DFT results

r2SCAN+rVV10 run on gamma-gallium monoselenide (R3m) finished: V/N = 24.6 Å³/atom [lab value: GaSe (P63/mmc): volume = 24.13 Å³/atom (diffraction)]
rigid-ion Morse (force field) run on ilmenite-type nickel titanium oxide, +1% axial strain in the [0001] direction finished: V/N = 10.5 Å³/atom [lab value: unstrained NiTiO3 (R-3): volume = 10.08 Å³/atom (diffraction)]
MS-PBEl run on VRu3O8 (C2/m), at p = 5 GPa (remark: doubtful: it relaxed to a cell whose proportions differ from the given one's by over 8%) finished: V/N = 10.2 Å³/atom
BEEF-vdW run on ZrV5 (Cmmm) finished: V/N = 15.0 Å³/atom
LAK run on CuInC4N4 (P-43m) finished: V/N = 22.7 Å³/atom
PET-OMAD-S+D3(BJ) (machine-learned potential) run on fcc Ar (Fm-3m) finished: V/N = 39.0 Å³/atom
PBEsol run on TaW3C2N2 (Cm), -0.8% axial strain in the [001] direction finished: V/N = 10.3 Å³/atom
PET-MAD-S 1.6 (machine-learned potential) run on Al5Ga3N8 (C222) finished: V/N = 8.7 Å³/atom
PBEsol run on Ga5P2As2Sb (C2) finished: V/N = 22.6 Å³/atom
SevenNet-0 (machine-learned potential) run on MgHg2Te3 (Cc) finished: V/N = 36.2 Å³/atom
r2SCAN run on CoAl8 (I4/mmm) finished: V/N = 14.8 Å³/atom
r2SCAN run on Pd8Sn2Bi (C2/m), +0.8% axial strain in the [100] direction finished: V/N = 17.0 Å³/atom
r2SCAN run on MoFeCoGe (F-43m) finished: V/N = 12.5 Å³/atom
HSE06+D3 run on Kr (krypton) (Im-3m) (remark: doubtful: two programs disagree under rVV10) finished: V/N = 55.5 Å³/atom
LDA run on CClN (R3m) finished: V/N = 17.4 Å³/atom [lab value: CClN (Pmmn): volume = 21.63 Å³/atom (diffraction)]
PBEsol run on Sr4Bi2O (I4/mmm) finished: V/N = 30.8 Å³/atom
PBEsol run on InAl5As3P3 (P3m1), -1.5% axial strain in the [11-20] direction finished: V/N = 22.3 Å³/atom
rev-vdW-DF2 run on Zn4SbP3I4 (Cm) finished: V/N = 28.9 Å³/atom
PBEsol run on Pd2Ni3B2 (C2/m) finished: V/N = 10.1 Å³/atom
rSCAN run on SrSiO3 (Pm-3m), -0.5% biaxial strain in the (001) plane finished: V/N = 9.8 Å³/atom [lab value: unstrained SrSiO3 (C2/c): volume = 14.92 Å³/atom (293 K, diffraction)]
r2SCAN run on MgZnO2 (Pm) finished: V/N = 11.8 Å³/atom
r2SCAN+SOC run on Ga3AlPAs3 (Pmm2) finished: V/N = 22.1 Å³/atom
r2SCAN run on Pd7Al (I4/mmm) finished: V/N = 14.7 Å³/atom
r2SCAN run on SrLaAgSe3 (C2/m), +0.75% isotropic strain within the (010) plane finished: V/N = 28.5 Å³/atom
MACE-MPA-0 (machine-learned potential) run on Ag3AuO6 (P1) finished: V/N = 13.7 Å³/atom
PBEsol run on Ti4Mg3 (I4/mmm) finished: V/N = 18.7 Å³/atom
PET-MAD-S 1.6+D3(BJ) (machine-learned potential) run on C5H8Te3 (C2/c), at p = 6 GPa finished: V/N = 11.1 Å³/atom
PBEsol run on Mg5Pd4Ni (P4/mmm) finished: V/N = 15.1 Å³/atom
PBEsol run on ScCr2AlO6 (R3) finished: V/N = 9.8 Å³/atom
PBEsol run on stannite-type CuMn2InSe4 (I-42m) finished: V/N = 23.5 Å³/atom
PBEsol run on CrSi (chromium monosilicide) (P21/c) finished: V/N = 11.6 Å³/atom [lab value: CrSi (P213): volume = 12.33 Å³/atom (diffraction)]
PBEsol run on As4SiS8 (F-43m), at 4.5 GPa finished: V/N = 19.8 Å³/atom